Computed values

HSEsol predicts that BaY2ZnO5 in Pnma (remark: of the electrons alone, at long wavelengths) has a refractive index of 2.01 and a linear birefringence of 0.0174.
HSEsol gives orthorhombic Cs4Ge(P2Se6)2 in Pca2_1, orthorhombic a calculated bandgap energy of 2.42 eV. When Cs4Ge(P2Se6)2 (orthorhombic) is measured, the band gap is 2.0 eV.
MS2 gives alpha-PdSn2 a unit-cell parameter a of 6.545 Å and a lattice constant c of 24.592 Å. Measurements on it find a = 6.491, c = 24.353 Å (diffraction).
HSE06 predicts that Ag5IO6 in R-3c has an average volume per atom of 13.9 Å³/atom. When it is measured, the volume is 13.63 Å³/atom (diffraction).